Calculated properties

Task: estimate the DFT-PBE result for the point defect In_Si in GeO₄Si (I-4) (substitution level 1/5) (remark: doubtful).
Answer: substitution energy 6.59 eV

Task: estimate the DFT-PBE result for the point defect P_S in shandite Co₃S₂Sn₂ (substitution level 1/8).
Answer: net spin moment of the cell 3 μB and largest spin moment on one atom 0.295 μB

Q: What does DFT-PBEsol give for the Fe₂MnNi₃ (110) surface (Pmmm) (8.1 Å slab)?
A: The mean distance to the nearest neighbour is 2.418 Å, the distance between the film's outermost nuclei is 6.527 Å and the shortest distance between two atoms is 2.380 Å.

Task: estimate the DFT-r2SCAN result for BiNb₆Sb (Pm-3).
Answer: density of states within about 0.4 eV of the Fermi level 0.600 states/eV per atom

Task: estimate the MACE-MPA-0 (machine-learned potential) result for the silver indium selenide (11-20) surface (P3m1) (8.6 Å slab).
Answer: surface energy 0.15 J/m²

Q: What does DFT-PBEsol give for Al₃CuNi₂ (Cmmm)?
A: The density of states within about 0.2 eV of the Fermi level is 0.269 states/eV per atom.

Q: What does revTPSS give for AlB2-type manganese diboride?
A: The density of states within about 0.4 eV of the Fermi level is 0.219 states/eV per atom and the largest spin moment on one atom is 2.472 μB.
Experiment gives it an ordered moment of 2.6 μB (powder, for Mn, neutron diffraction).

Q: What does DFT-r2SCAN give for the point defect Ni_V in HfMoO₈V₂ (Cmmm) (substitution level 1/4)?
A: The density of states within about 0.4 eV of the Fermi level is 0.324 states/eV per atom, the spin polarisation near the Fermi level is 88.67 %, the net spin moment of the cell is 7.017 μB and the largest spin moment on one atom is 1.625 μB.

Q: What does DFT-PBE give for In substituting for Cd (site 1 of 2) in Mg2Cd3ZnTe6 (P2) (1 in 6)?
A: The lattice constant a is 6.569 Å, the lattice constant b is 6.565 Å, the lattice constant c is 10.29 Å, the mean distance from the doped site to its 4 nearest neighbours is 2.962 Å and the change in volume per atom is 1.582 %.

Q: What does HSE06@PBE give for an atomically thin sheet of MoS₄W (Pmmn) (3 layers thick)?
A: The calculated smallest direct gap is 2.101 eV.
Experiment gives bulk Mo0.5W0.5S2 (alloy, 2H, P63/mmc) a smallest direct gap of 1.94 eV (80 K, reflectance spectroscopy).

Q: What does DFT-PBEsol give for the neutral point defect V_O (4-fold site) in post-perovskite magnesium metagermanate (periodic cell with 30 atoms)?
A: The mean outward shift of the defect site's first shell of neighbours is 0.001 Å and the largest shift of a host atom is 0.348 Å.

Q: What does DFT-r2SCAN give for Cd4Hg2SSe5 (P1)?
A: The lattice constant a is 4.323 Å, the lattice constant b is 8.268 Å, the lattice constant c is 10.28 Å, the density is 6.207 g/cm³, the mean distance to the nearest neighbour is 2.626 Å and the mean distance from Hg to its 4 nearest neighbours is 2.666 Å.

Task: estimate the DFT-PBE result for GeIr₂Si (P2₁).
Answer: formation energy -0.34 eV per atom

Task: estimate the B3LYP result for an atomically thin sheet of berndtite (tin disulfide) (P-3m1) (2 layers thick).
Answer: electron affinity 4.77 eV
Experimentally, SnS2 (P-3m1) has an electron affinity of 4.16 eV (single crystal, 300 K, slight surface contamination, possible band bending, XPS and IPES).

Task: estimate the PBEsol+U result for the CoF₄Mg (010) surface (Cmmm) (13.2 Å slab) (remark: doubtful: it includes the strain energy of another functional's geometry).
Answer: surface energy 0.72 J/m²

Task: estimate the DFT-r2SCAN result for the AgRu (11-20) surface (P-6m2) (5.4 Å slab).
Answer: calculated band gap 0.00 eV